Computed values

Crystal & Symmetry & Case & Theory & Remark & Result & experiment \\
\hline
ReW3Se7Te & No. 6 & P dopant on a Se site (site 1 of 7), 14.3% P doping & rVV10 & doubtful: the average over energy may be far from the value at the Fermi level itself, and can even change the other way & DOS within ~0.4 eV of E_F 0.100 states/eV per atom & - \\
Ti2TaSiC4 & No. 156 & (11-20) surface plane, t_film = 4.9 Å & HSE06 & doubtful: it includes the strain energy of another functional's geometry & E_surf 2.0 J/m2 & - \\
La4Y2C3Se3 & C2/m & - & vdW-DF3-opt1 & doubtful: the cell and its end members may not have kept one structure & enthalpy of mixing ΔH_mix from the R-3m end members Y2CSe and La2CSe 27.58 meV per atom & - \\
AgScTe2 & No. 113 & (001) surface plane, t_film = 13.7 Å & HSE06 & - & EA 4.0 eV & - \\
Ga5P3As2 & C2 & - & HSE06@PBE & - & computed energy gap 2.1 eV & GaAs0.4P0.6 (alloy, F-43m): band gap = 2.1 eV (300 K) \\
HgCd2S2Se & No. 44 & - & Stillinger-Weber (force field) & - & lowest optical phonon frequency at Γ (imaginary shown as negative) 74.49 1/cm & - \\
YAu4Zn3 & R-3m & - & PBEsol & - & E_f -0.4 eV per atom & - \\
PbCs2F2Cl2 & No. 139 & - & PET-MAD-S 1.6 (machine-learned potential) & without LO-TO splitting & top zone-centre optical mode 192 1/cm & - \\